HSE predicts that Co2Ta3W (space group Fmm2, No. 42) (+0.75% biaxial strain in the (001) plane) has a calculated energy gap of 0.00 eV.
HSE06+D3(BJ) gives C6N6O3 (space group P63/m) (at 4 GPa) (remark: without LO-TO splitting) a highest optical phonon frequency at Γ of 2355 cm⁻¹.
r²SCAN predicts that SrLa2S2H4 (space group I4/mmm) (on the lattice of SrAc2S2H4) (remark: without LO-TO splitting) has a highest optical phonon frequency at Γ of 981 cm⁻¹.
r²SCAN predicts that Al2SeTe4 (space group I4/m, No. 87) has a formation enthalpy of -0.36 eV atom⁻¹.
GGA-PBEsol predicts that AlInO7Si2 (space group C2, No. 5) has a G_VRH of 68.85 GPa, a polycrystalline Young's modulus (Hill) of 182.4 GPa, a maximum zone-centre phonon frequency ω_max of the modelled cell of 1069 cm⁻¹, a mixing enthalpy with respect to C2/m In2Si2O7 and C2/m Al2Si2O7 of -4.267 meV/atom, a VRH Poisson's ratio of 0.325 and a polycrystalline P-wave velocity of 7.794 km s⁻¹.
r²SCAN gives CuFO2Sr2 (space group R-3m, No. 166) a formation enthalpy of -2.63 eV atom⁻¹.
rev-vdW-DF2 gives Br6PRb (space group C2/m, No. 12) a volume per atom of 33.3 Å³ per atom.
As measured, SiC (3C, F-43m) has a smallest direct gap of 6.0 eV (298 K). HISS predicts that 8H-SiC (space group P63mc) has a calculated min. direct gap of 4.459 eV.
PET-OMat-S (machine-learned potential) predicts that ordered Ba0.5Ca0.5N2 (space group C2, No. 5) (-3% biaxial strain in the (001) plane) has a volume per atom of 15.7 Å³ per atom.
rVV10 predicts that O5SbV (space group P4/nmm, No. 129) (remark: doubtful: it relaxed to a cell whose proportions differ from the given one's by over 8%) has an elastic modulus C13 of 46.67 GPa, an elastic modulus C33 of 57.50 GPa, an elastic modulus C44 of 35.58 GPa and a VRH Poisson's ratio of 0.287.
MS-PBEl gives MgN2Ti (space group R-3m, No. 166) (at 4.5 GPa) a volume per atom of 9.7 Å³ per atom.
r²SCAN gives calcium magnesium nitride (CaMg2N2) (space group P-3m1, No. 164) (-2.25% uniaxial strain along [0001]) a mean transverse strain ε_trans of 0.440 %.
r²SCAN predicts that BiHgSbSn (space group R3m, No. 160) has a DOS within ~0.2 eV of E_F of 0.277 states/eV per atom and an average electron speed at the Fermi level of 5.389 10⁵ m/s.
HSE predicts that ClCsHORb (space group P1, No. 1) (+1.5% biaxial strain in the (001) plane, other dimensions held) has a softest optical mode frequency at q = 0 (negative if unstable) of 34.30 cm⁻¹.
r²SCAN gives Ag2Al2STeSe2 (space group C2) (-1% biaxial strain in the (001) plane) a calculated energy gap of 1.88 eV.
HISS predicts that Cu2In (space group Cmcm) (at 4 GPa) has a softest optical mode frequency at q = 0 (negative if unstable) of 22.71 cm⁻¹.
r²SCAN-L gives Ni3AuIn4 (space group Im-3m) a DOS within ~0.2 eV of E_F of 0.387 states/eV per atom.
B3LYP gives F6FeRb (space group R-3m, No. 166) an incompressibility of 13 GPa.
HSE gives AlCsSe3 (space group Cc, No. 9) (+1.6% biaxial strain in the (001) plane, other dimensions held) (remark: doubtful: two programs disagree under PBEsol) a d_min(Cs–first shell) of 3.776 Å and a distance from Cs to its farthest first-shell neighbor of 4.163 Å.
LDA gives AsB5P3Sb (space group R3m, No. 160) a volume per atom of 12.9 Å³ per atom.
When Cd3Nb (Pm-3m) is measured, the volume is 18.72 Å³/atom (diffraction). PET-OMat-S (machine-learned potential) gives Cd3Nb (space group Pm-3m, No. 221) a volume per atom of 20.1 Å³ per atom.
Experiment gives MgSe (zincblende, F-43m) at ambient pressure a band gap of 4.0 eV. r²SCANh gives zinc-blende magnesium selenide (space group F-43m, No. 216) (at 1.5 GPa) a calculated energy gap of 4.02 eV.
SevenNet-l3i5 (machine-learned potential) predicts that MgLaIr2Ge2 (space group P-3m1) has a softest optical mode frequency at q = 0 (negative if unstable) of 75.49 cm⁻¹.
r²SCAN predicts that Ca3PbS4 (space group P4/mmm, No. 123) has a volume per atom of 24.1 Å³ per atom.